Calculated properties

CdCl2-type cobalt dichloride in R-3m, 2D sheet, 1-layer slab
functional: HSE06 hybrid DFT
remark: doubtful: the differences between the cells may be largely numerical noise or rounding
conduction band minimum below the vacuum level: 3.97 eV

Te in P3121, (0001) surface, 6.0 Å film
functional: HSE06 hybrid DFT
calculated minimum vertical band gap: 1.159 eV
experimental value: bulk Te (P3121): band gap 0.33 eV

PbGe in F-43m, P substituting for Ge, 1 in 16
functional: GGA-PBE
cell parameter a: 6.448 Å
average bond length at the dopant site (4 nearest neighbors): 2.765 Å
change in cell volume per atom: -0.046 %

zinc blende boron phosphide(110) surface in F-43m, 9.6 Å slab
functional: GGA-PBE
ionization potential: 5.58 eV

Zr4GeSb7 in Pm, neutral Sb vacancy (VSb) (site 2 of 7), 24-atom simulation cell
functional: r2SCAN meta-GGA
mean radial shift ⟨Δr⟩ of the defect's first neighbours (negative if inward): 0.025 Å
max. displacement of host atoms: 0.134 Å

hexagonal lithium peroxide(11-20) surface, 7.9 Å slab
functional: r2SCAN meta-GGA
conduction band minimum below the vacuum level: 2.40 eV

δ′-dititanium nitride, substitutional H impurity at the N site (HN), 1 in every 10 substituted
functional: PET-MAD-S 1.6 (machine-learned potential)
substitutional energy: 4.19 eV

4H-tin(IV) sulfide, 2D sheet, number of layers: 2
functional: PBE+D3(BJ)
ionization potential: 6.72 eV
experimental value: SnS2 (P-3m1): ionisation energy 6.54 eV

CoFeB2, thin (010)-oriented layer, thickness ≈ 8 Å, indices referred to the ordered cell, Ni substituted for the outermost Fe
functional: DFT-LDA
net spin moment: 0.11 μB per atom

TiSiO4 in P2, neutral Ti vacancy (site 2 of 3), 36-atom cell
functional: GGA-PBE
mean radial shift ⟨Δr⟩ of the defect's first neighbours (negative if inward): -0.199 Å
max. displacement of host atoms: 1.060 Å

AlInN2(11-20) surface in R3m, 5.0 Å slab
functional: GGA-PBEsol
ionization potential: 4.97 eV

palladium in Fm-3m
functional: GGA-PBEsol
volume per atom: 14.6 Å3/atom
experimental value: volume 14.75 Å³/atom (diffraction)

hexagonal barium chloride(10-10) surface, 20.7 Å slab
functional: r2SCAN meta-GGA
calculated energy gap: 5.18 eV

hexagonal yttrium(III) oxide(11-20) surface in P-3m1, 5.5 Å slab
functional: GGA-PBE
conduction band minimum below the vacuum level: 1.71 eV
experimental value: Y2O3 (Ia-3): electron affinity 1.84 eV

GaTlSeTe in R3m, 2D sheet, number of layers: 2
functional: HSEsol
calculated energy gap: 0.90 eV

Ba2CuO2Se in P4/mmm
functional: WC
remark: doubtful
density of electronic states g(E) within roughly 0.4 eV on either side of the Fermi level: 0.254 states/eV per atom

beta-germanium(IV) nitride
functional: r2SCAN+D3(BJ)
calculated largest eigenvalue gap in the neighborhood of the Fermi level: 2.282 eV
calculated E_LUMO − E_HOMO: 2.282 eV

Fe4AsP in P4mm
functional: revPBE
remark: not the ground state
density of electronic states g(E) within roughly 0.4 eV on either side of the Fermi level: 0.914 states/eV per atom
electron spin polarization in an energy window around E_F: -60.54 %
largest local magnetic moment (spin contribution): 2.507 Bohr magnetons

iron monoaluminide in R-3m
functional: PET-OMat-S (machine-learned potential)
volume per atom: 11.9 Å3/atom
experimental value: FeAl (Pm-3m): volume 12.32 Å³/atom (diffraction)

InScRbCsF6 in F-43m
functional: GGA-PBE
ρ_calc: 3.948 g cm⁻³
⟨d_NN⟩: 2.359 Å
cell parameter a: 9.390 Å
average distance between Cs and its 12 nearest neighbours: 3.334 Å
average distance between Rb and its 12 nearest neighbours: 3.334 Å

WSeS in C2/m, sheet, 1 layer
functional: PBE+D3(BJ)
calculated minimum vertical band gap: 1.795 eV
experimental value: WSeS (alloy, P63/mmc): optical gap 1.77 eV (1 layer, micro-photoluminescence peak)

Al10MoW in P312, neutral Al vacancy (VAl) (site 2 of 5), 36-atom supercell, referenced to the pure elements
functional: PET-OMAD-S (machine-learned potential)
defect formation enthalpy ΔH_f: 1.56 eV

tantalum(V) oxide(010) surface in Cmmm, 6.5 Å slab
functional: PW91
remark: doubtful: it includes the strain energy of another functional's geometry
surface formation energy: 0.67 J/m2

rutile (titania), neutral Ti vacancy (VTi), 24-atom simulation cell
functional: GGA-PBEsol
mean radial shift ⟨Δr⟩ of the defect's first neighbours (negative if inward): 0.163 Å
max. displacement of host atoms: 0.450 Å